DFT results

When Cu2O (space group Pn-3m) is calculated with rigid-ion Morse (force field), the volume per atom is 13.0 Å³/atom. When it is measured, the volume is 12.97 Å³/atom (diffraction).

When L21 Cu2CoSn is calculated with r2SCAN, the volume per atom is 13.7 Å³/atom.